Crystal, Space group, System, Method, Remark, Result, observed
NaPt3O4, Pm-3n, "N at the O position, sublattice concentration 1/16", vdW-DF-cx, -, density of states within about 0.4 eV of the Fermi level 0.299 states/eV per atom, -
RbMgMnCl6(100) surface, C2, 6.5 Å thick layer, DFT (r2SCAN), -, largest spin moment on one atom 3.670 μB, -
ordered Zr0.625Ti0.375Se, Cm, -, DFT (LDA), doubtful: it includes the strain energy of another functional's geometry, energy of formation -1.31 eV/atom, -
Au3Ag8, -, "(100) film, film thickness ~9 Å, {510}-oriented with respect to the parent cubic axes, Pd in place of the outermost Ag", DFT-PBEsol, -, density of states within about 0.2 eV of the Fermi level 0.306 states/eV per atom, -
CaRuNiGa2, I-4m2, -, DFT-PBEsol, -, density of states within about 0.2 eV of the Fermi level 0.362 states/eV per atom, -
Sc4Ir2Si, -, "(0001) film, about 15 Å thick (on the ordered crystal's own axes), with Y for the outermost Sc", DFT (LDA), -, work function 1.67 eV, -
IrCo7Ni2(100) surface, C2/m, 18.7 Å thick layer, hybrid DFT (HSE06), -, calculated band gap 0.00 eV, -
SrMg4Ge3, P4/mmm, -, OFR2, -, density of states within about 0.4 eV of the Fermi level 0.161 states/eV per atom, -
LiZnCl3, Cmc2_1, "sheet, 2L", rVV10, -, hole mass (harmonic mean over directions) 4.469 m_e, -
MgSc4Ag, P4/mmm, -, hybrid DFT (HSE06), -, density of states within about 0.2 eV of the Fermi level 1.131 states/eV per atom, -
TlSe-type thallium monosulfide(101) surface, -, 10.2 Å thick layer, DFT (r2SCAN), -, surface energy 0.31 J/m2, -
NiSnSb, R-3m, "(0001) surface, 21.1 Å film", DFT (r2SCAN), -, surface energy 0.39 J/m2, -
ZrPd6Bi, P4/mmm, "neutral Pd antisite on the Bi site, 32-atom simulation cell, with respect to the elemental phases", r2SCAN-L, doubtful: it includes the strain energy of another functional's geometry, defect formation energy -0.23 eV, -
CuAl2-type iron digermanide, -, -, DFT (LDA), -, density of states within about 0.4 eV of the Fermi level 0.632 states/eV per atom; spin polarisation near the Fermi level -31.14 %; largest spin moment on one atom 1.142 μB, "ordered moment = 1.2 μB (tetragonal Al2Cu type, for Fe)"
PdZrWSe6, -, "Sb at the Se position (site 4 of 6) in a sheet, sublattice concentration 1/18", r2SCAN+SOC, doubtful, work function 5.46 eV, -
Ca5Zn4Ga(101) surface, P4/mmm, 3.5 Å thick layer, r2SCAN+SOC, doubtful: it includes the strain energy of another functional's geometry, surface energy 0.89 J/m2, -
In3GaSe3S, -, "Zn at the Ga position in a sheet, sublattice concentration 1/4", r2SCAN+rVV10, -, ionization energy 6.02 eV, -
Au4Ag7Sb(100) surface, C2/m, 13.0 Å thick layer, DFT (r2SCAN), -, work function 4.40 eV, -
ScCu2Zn10, P-1, -, DFT (r2SCAN), -, lattice constant a 4.948 Å; lattice constant b 6.585 Å; lattice constant c 6.606 Å, -
SrPbSe2(11-20) surface, R-3m, 6.5 Å thick layer, DFT-PBEsol, -, ionization energy 3.88 eV, -
ordered Zr0.25Ti0.75Au, P4mm, "neutral Zr vacancy, 32 atoms per supercell", BEEF-vdW, -, density of states within about 0.4 eV of the Fermi level 0.769 states/eV per atom, -
A15 Ti3Au, -, -, HSE12s, -, density of states within about 0.4 eV of the Fermi level 0.702 states/eV per atom, -
sodium aurate (NaAuO2), Cmcm, "(100) face, 5.4 Å thick layer", hybrid DFT (HSE06), -, ionization energy 5.42 eV, -
InSn, P-6m2, -, DFT-PBEsol, doubtful, density of states within about 0.4 eV of the Fermi level 0.490 states/eV per atom, -